compound, space group, functional, remark, net magnetic moment μ [μB/atom], observed
Al2Mn3Si3O12, "Ia-3d, no. 230", revPBE, in its own antiferromagnetic order, 0.00, -
Ni12LaB6, "Cmc21, no. 36", revPBE+D3, -, 0.00, -
Heusler MnCo2Si, -, HSE06+D3, -, 1.25, "saturation moment per atom 1.27 μB (full-Heusler, bulk)"
B2 ScIr, Pm-3m, vdW-DF2, -, 0.00, -
cubic nickel monoxide, -, optB88-vdW, in its own antiferromagnetic order, 0.00, -
CrOCl (chromium(III) oxychloride), "Pmmn, no. 59", BEEF-vdW, -, 1.00, -
Ba3Cr2O8 (barium chromate(V)), "R-3m, no. 166", r²SCAN0, in its own antiferromagnetic order, 0.00, -
CoPS3, C2/m, HSE06+D3, D3 may have made this false; in its own antiferromagnetic order, 0.00, -
ilmenite-type nickel titanium oxide, -, r²SCAN+U, in its own antiferromagnetic order, 0.00, "saturation moment per atom 0.446 μB (in a saturating field, 1.5 K, pulsed-field magnetisation)"
C15 Co2Sc, -, rev-vdW-DF2, -, 0.54, -
δ-titanium dihydride, "Fm-3m, no. 225", OFR2, -, 0.00, -
C15 Co2Nb, -, PBE0, in its own antiferromagnetic order, 0.00, -
scacchite (manganese dichloride), "R-3m, no. 166", HSE06+D3, D3 may have made this false; in its own antiferromagnetic order, 0.00, -
L21 InMnNi2, -, B3LYP, -, 1.28, "saturation moment per atom 1.1 μB (powder, ground-state spontaneous magnetisation)"
epsilon-FeSi, P213, vdW-DF2, -, 0.00, "FeSi (phase not stated): saturation moment per atom 0.1 μB (5 K, disordered alloy, per Fe atom, magnetisation measurements)"
Heusler MnRu2Si, "Fm-3m, no. 225", DFT (LDA), in its own antiferromagnetic order, 0.00, -
CeRh3, Pm-3m, BLYP, -, 0.00, -
DyFeO3, Pnma, r²SCANh, in its own antiferromagnetic order; 4f moments left out, 0.00, -
Eu2O2(SO4) (europium oxysulfate), "C2/c, no. 15", DFT-PBE, -, 1.33, -
Mn2Nb, "P63/mmc, no. 194", rVV10, in its own antiferromagnetic order, 0.00, -
polydymite (trinickel tetrasulfide), -, LAK, -, 0.00, -
USi3 (uranium trisilicide), "Pm-3m, no. 221", OFR2, -, 0.00, -
lacunar spinel Nb4GaS8, -, hybrid DFT (HSE06), -, 0.00, -
GdPd3, Pm-3m, r²SCANh, -, 1.77, "saturation moment per atom 1.75 μB (cubic AuCu3 type, 1.8 K, isothermal magnetisation)"
gadolinium gallium garnet (Gd3Ga5O12), -, BLYP, in its own antiferromagnetic order, 0.00, -
L10 RhTi, -, rev-vdW-DF2, -, 0.00, -
LaV2Al20, Fd-3m, r²SCAN0, -, 0.02, -
VLaI5O16, "P21/c, no. 14", SCAN, -, 0.04, -
Cs2CuCl4, Pnma, HSE06+D3, -, 0.07, "Cs2CuCl4 (I4/mmm): saturation moment per atom 0.1457 μB (along c, 2 K, magnetometry)"
NdFeO3 (neodymium orthoferrite), "Pnma, no. 62", r²SCAN+U, in its own antiferromagnetic order; 4f moments left out, 0.00, -
InMnCu2, "Fm-3m, no. 225", r²SCAN+D4, -, 1.00, "saturation moment per atom 0.988 μB (Heusler, 0 K)"
Mn2Ta, "P63/mmc, no. 194", rVV10, in its own antiferromagnetic order, 0.00, -